Q: What does PET-OMAD-S (machine-learned potential) give for CuInW<sub>2</sub>O<sub>8</sub> (C2/c) (-2.4% equibiaxial strain in (100))?
A: The average volume per atom is 11.3 Å³/atom.
When unstrained CuInW2O8 (C2/c) is measured, the volume is 11.68 Å³/atom (diffraction).

Task: estimate the RPBE result for zinc metasilicate ilmenite (remark: doubtful: it includes the strain energy of another functional's geometry).
Answer: ΔE<sub>f</sub> -1.93 eV/atom
Experiment gives ZnSiO3 (orthorhombic, Pbca) a formation enthalpy of -1232 kJ/mol.

Task: estimate the GLLB-SC result for Cs<sub>2</sub>BaPbCl<sub>6</sub> (P4/mmm) (at 6 GPa).
Answer: directional harmonic mean hole mass ⟨1/m<sub>h</sub>*⟩⁻¹ 0.279 m_0

Task: estimate the WC result for Mg<sub>2</sub>GeZnO<sub>4</sub> (R3m) (remark: doubtful).
Answer: m<sub>e</sub>* 0.28 m_0

Task: estimate the rVV10 result for a 2D slab of GeSb<sub>2</sub>S<sub>2</sub>Te<sub>2</sub> (remark: without LO-TO splitting).
Answer: highest Γ-point phonon frequency 231 1/cm

Task: estimate the DFT (PBEsol) result for MoCoSi (F-43m) (fixed HfCoSi cell).
Answer: net magnetization 0.26 μB/atom

Task: estimate the PET-MAD-S 1.6 (machine-learned potential) result for Ba<sub>6</sub>GeN<sub>2</sub>Te (P-6m2) (-0.5% equibiaxial strain in (0001)).
Answer: strain-induced change in total energy 0.353 meV/atom and half-trace of the in-plane stress tensor (compression negative) -0.352 GPa

Task: estimate the PET-MAD-S 1.6 (machine-learned potential) result for KCuNbN2 (P-4m2) (+0.8% biaxial strain in the (100) plane).
Answer: average volume per atom 17.2 Å³/atom

Q: What does DFT (LDA) give for cubic chromium(III) nitride (remark: not the ground state; doubtful)?
A: The C<sub>11</sub> is 651.1 GPa.
In experiments on CrN (Fm-3m), the C11 is 540 GPa (film, X-ray diffraction strain analysis of a polycrystalline coating).

Q: What does PBE+D3(BJ) give for Ga<sub>2</sub>TeSe (P3m1)?
A: The calculated smallest direct gap is 0.331 eV.
As measured, GaTe0.5Se0.5 (alloy, monoclinic, C2/m) has a band gap of 1.8 eV (nanostructure, photoluminescence).

Task: estimate the DFT (LDA) result for β-indium(II) selenide (+0.8% equibiaxial strain in (0001)).
Answer: average volume per atom 28.3 Å³/atom

Q: What does DFT (PBEsol) give for ScAlN<sub>2</sub> (R-3m)?
A: The calculated smallest direct gap is 2.482 eV.